{"formula": "tetragonal NbFr2SeICl4", "sg": "I4mm, tetragonal", "xc": "PBEsol", "remark": "doubtful", "mean electronic relative permittivity": 3.914, "long-wavelength refractive index (mean over directions)": 1.978}
{"formula": "tetragonal CaSiP2", "sg": "I-42d, tetragonal", "xc": "PBEsol", "remark": "doubtful", "mean electronic relative permittivity": 10.44, "long-wavelength refractive index (mean over directions)": 3.232}
{"formula": "rhombohedral Lu4Sr2BaO9", "sg": "R3, rhombohedral", "xc": "r2SCAN+D3(BJ)", "mean electronic relative permittivity": 3.848, "long-wavelength refractive index (mean over directions)": 1.962, "birefringence (extraordinary less ordinary index)": 0.029}
{"formula": "rhombohedral Ga4SiGe3O14", "sg": "R-3m, rhombohedral", "xc": "r2SCAN", "mean electronic relative permittivity": 4.291, "long-wavelength refractive index (mean over directions)": 2.071}
{"formula": "monoclinic Nb2NaKO6", "sg": "Pm, monoclinic", "expt.": "Nb2NaKO6 (alloy, Amm2): electronic permittivity 4.8 (99% dense, 295 K, oscillator fit to infrared reflectivity and THz spectra); Na0.5K0.5NbO3 (alloy, Amm2): refractive index 2.247 (film, at 670 nm, in the basal plane, 298 K, waveguide refractometry)", "xc": "PBEsol", "mean electronic relative permittivity": 5.464, "long-wavelength refractive index (mean over directions)": 2.338}
{"formula": "monoclinic HfMgSiO5", "sg": "Cc, monoclinic", "xc": "SOGGA", "mean electronic relative permittivity": 3.395, "long-wavelength refractive index (mean over directions)": 1.843}
{"formula": "cubic Ga2CaO4", "sg": "Fd-3m, cubic", "expt.": "Ga2CaO4 (phase not stated): refractive index 1.778 (at 589 nm, greatest principal value)", "xc": "PBEsol", "mean electronic relative permittivity": 3.944, "mean lattice thermal conductivity at 300 K [W/(m K)]": 6.956, "mean lattice thermal conductivity at 300 K with a single isotope of each element [W/(m K)]": 6.979, "long-wavelength refractive index (mean over directions)": 1.986, "birefringence (extraordinary less ordinary index)": 0.000}
{"formula": "AgGaSe2O8", "sg": "C2/m", "case": "-2% biaxial strain in the (001) plane", "xc": "PBEsol", "remark": "doubtful", "mean electronic relative permittivity": 3.766, "long-wavelength refractive index (mean over directions)": 1.941}
{"formula": "NaLa2TaS4O2", "sg": "P1", "xc": "r2SCAN+D3(BJ)-ATM", "mean electronic relative permittivity": 5.812, "long-wavelength refractive index (mean over directions)": 2.411}
{"formula": "KScPo2", "sg": "P63/mmc", "xc": "PBEsol", "remark": "doubtful", "mean electronic relative permittivity": 10.46, "long-wavelength refractive index (mean over directions)": 3.234}
{"formula": "NaHgSe", "sg": "C2/m", "xc": "r2SCAN", "mean electronic relative permittivity": 5.782, "long-wavelength refractive index (mean over directions)": 2.405}
{"formula": "tetragonal TaK2RbSe4", "sg": "I-42m, tetragonal", "xc": "r2SCAN+D3(BJ)-ATM", "mean electronic relative permittivity": 3.543, "long-wavelength refractive index (mean over directions)": 1.882, "birefringence (extraordinary less ordinary index)": -0.029}